Computed values

Q: What does MEAM (force field) give for orthorhombic Fe-Co-Ni compound Fe3CoNi (#42) (under biaxial strain of -3.6% in the (100) plane, other dimensions fixed)?
A: The elastic strain energy is 40.81 meV/atom and the direction-averaged in-plane stress σip (positive for tension) is -17.25 GPa.

Task: estimate the PBEsol result for orthorhombic HfVO4 (hafnium vanadium oxide) (#65) (P = 2 GPa).
Answer: unit-cell parameter a 6.506 angstrom, cell length b 6.567 angstrom, unit-cell edge length c 3.075 angstrom, D_calc 7.418 g/cc, mean nearest-neighbour distance 1.945 angstrom and shortest Hf–X distance (X in the first shell) 2.046 angstrom

Task: estimate the LDA result for trigonal Al2GaAsSb2 (#156) (under biaxial strain of -2.25% in the (0001) plane, other dimensions fixed).
Answer: calculated Eg 0.45 eV

Experiment gives unstrained CuBr (F-43m) a volume of 23.03 Å³/atom (diffraction).
Task: estimate the GFN1-xTB (tight binding) result for gamma-CuBr (F-43m) (+2% uniaxial strain along [111]).
Answer: cell volume per atom 24.6 Å3/atom

Q: What does PBEsol give for a freestanding sheet of TaAsCl?
A: The DOS near EF (about ±0.2 eV) is 0.489 states/eV per atom.

Task: estimate the LDA result for NiCu3 (R-3m) (-2% biaxial strain in the (0001) plane).
Answer: DOS near EF (about ±0.2 eV) 0.465 states/eV per atom, Fermi velocity averaged over the Fermi surface 5.882 10⁵ m/s, elastic strain energy 12.08 meV/atom and direction-averaged in-plane stress σip (positive for tension) -9.695 GPa

Task: estimate the PBE result for FeCoPt6 (P4mm) (remark: doubtful: it includes the strain energy of another functional's geometry).
Answer: formation enthalpy -0.11 eV per atom

Task: estimate the vdW-DF-C09 result for trigonal Mo2Se3Te (#156) (+1% strain along [11-20], no Poisson relaxation).
Answer: hole effective mass mh* harmonically averaged over directions 1.073 m0

In experiments on BiSb (R-3m), the density is 8.392 g/cm³ (284.15 K, specific gravity of Bi-Sb alloy).
Q: What does r²SCAN give for cubic bismuth antimonide (#221)?
A: The unit-cell parameter a is 3.883 angstrom, the D_calc is 9.384 g/cc and the mean nearest-neighbour distance is 3.362 angstrom.

Task: estimate the PBE+U result for monoclinic Li5NiF8 (lithium nickel fluoride) (#12).
Answer: largest on-site spin moment 2.320 Bohr magnetons

Q: What does LAK give for a freestanding sheet of GaIn5Te2Se4 (under an in-plane biaxial strain of -3%) (remark: doubtful)?
A: The IP is 5.34 eV.

Task: estimate the PBEsol result for cubic technetium(IV) oxide (#225).
Answer: DOS near EF (about ±0.2 eV) 1.264 states/eV per atom, Fermi velocity averaged over the Fermi surface 1.802 10⁵ m/s and energy relative to the P21/c phase 334.0 meV/atom

Task: estimate the PBE result for rhombohedral Mn2ZrTiO6 (manganese zirconium titanium oxide) (#146) (remark: not the ground state).
Answer: cell volume per atom 11.7 Å3/atom

Q: What does rev-vdW-DF2 give for monoclinic Ni-Au-Sn-Bi compound NiAuSn6Bi2 (#5) ((010) biaxial strain, ε = -0.75%)?
A: The DOS near EF (about ±0.2 eV) is 0.448 states/eV per atom.

Q: What does CHGNet 0.3.0 (machine-learned potential) give for trigonal MgZnTe2 (magnesium zinc telluride) (#156) ((0001) biaxial strain, ε = +2.4%)?
A: The elastic strain energy is 5.702 meV/atom and the direction-averaged in-plane stress σip (positive for tension) is 1.167 GPa.

Q: What does PBE give for rhombohedral Sn2Pb3Si3 (tin lead silicide) (#160) ((0001) biaxial strain, ε = +2%)?
A: The unit-cell parameter a is 4.573 angstrom, the unit-cell edge length c is 44.23 angstrom, the D_calc is 5.865 g/cc, the mean nearest-neighbour distance is 2.732 angstrom, the shortest Pb–X distance (X in the first shell) is 2.715 angstrom and the maximum first-shell bond length around lead is 2.970 angstrom.

Q: What does PBEsol give for tetragonal ScCuCr2S4 (scandium copper chromium sulfide) (#123)?
A: The net spin moment is 0.00 μB per atom.

As measured, BaMn2Bi2 (I4/mmm) has an ordered moment of 3.83 μB (ThCr2Si2-type, single crystal, for Mn, 4 K, single-crystal neutron diffraction).
Q: What does PBEsol give for tetragonal Ba-Mn-Bi compound BaMn2Bi2 (#139) (remark: not the ground state)?
A: The DOS near EF (about ±0.2 eV) is 0.948 states/eV per atom, the spin polarization near the Fermi level is -46.44 % and the largest on-site spin moment is 3.674 Bohr magnetons.

Experiment gives Al2SiO5 (Pnnm) a band gap of 9.2 eV (andalusite, 300 K, normal-incidence specular reflectance).
Task: estimate the PBEsol result for orthorhombic Al2SiO5 (#58).
Answer: calculated lowest direct bandgap 4.875 eV

Experiment gives ZrN (Fm-3m) a volume of 11.99 Å³/atom (diffraction).
Task: estimate the PET-MAD-S 1.6 (machine-learned potential) result for rock-salt zirconium(III) nitride (#225).
Answer: cell volume per atom 12.2 Å3/atom

When MgO (Fm-3m) is measured, the volume is 9.34 Å³/atom (296 K, diffraction).
Task: estimate the PBEsol result for h-magnesium monoxide (#194).
Answer: cell volume per atom 11.1 Å3/atom

Task: estimate the PBE result for orthorhombic SrMgB8 (strontium magnesium boride) (#31).
Answer: DOS near EF (about ±0.4 eV) 0.029 states/eV per atom

Task: estimate the PBE+U result for monoclinic Sr2GdAs6 (strontium gadolinium arsenide) (#14).
Answer: unit-cell parameter a 6.338 angstrom, cell length b 12.30 angstrom, unit-cell edge length c 7.983 angstrom and angle β between the conventional lattice vectors a and c 128.1 °

Q: What does r²SCAN give for monoclinic GeSi3 (#12) (P = 3 GPa)?
A: The maximum first-shell bond length around germanium is 2.414 angstrom and the volume change is -3.030 %.

Q: What does PBE+D3(BJ) give for trigonal Zr2W2S5Se3 (#156) (constrained to the W2Mo2S5Se3 lattice)?
A: The mean nearest-neighbour distance is 2.485 angstrom and the ⟨d⟩ from the Zr site to its 6 NNs is 2.491 angstrom.

Q: What does PET-MAD-S 1.6 (machine-learned potential) give for monoclinic TiLuO3Cl (#12)?
A: The cell volume per atom is 14.5 Å3/atom.

Task: estimate the PET-MAD-S 1.6 (machine-learned potential) result for monoclinic Nb2Ta2CN3 (#8) (+1.5% uniaxial deformation along [100]).
Answer: elastic strain energy 2.007 meV/atom and longitudinal stress in uniaxial tension (+) or compression (−) 3.820 GPa

Task: estimate the PBE result for trigonal InGa2P2Sb (#156).
Answer: bulk modulus B0 57 GPa

Task: estimate the GW (G0W0 from PBE) result for trigonal Mo2SSe2Te (#156) (remark: doubtful).
Answer: calculated Eg 0.82 eV

Task: estimate the SevenNet-0 (machine-learned potential) result for monoclinic molybdenum diphosphide (#12).
Answer: cell volume per atom 14.7 Å3/atom

Experimentally, NaGaO2 (β-NaFeO2 type, Pna21) has a density of 3.91 g/cm³.
Task: estimate the PBEsol result for rhombohedral sodium metagallate (#166).
Answer: unit-cell parameter a 2.990 angstrom, unit-cell edge length c 16.02 angstrom, D_calc 5.009 g/cc and mean nearest-neighbour distance 2.109 angstrom

Q: What does revTPSS give for orthorhombic CsLuHf2O6 (cesium lutetium hafnium oxide) (#25) (remark: doubtful: it includes the strain energy of another functional's geometry)?
A: The formation enthalpy is -3.17 eV per atom.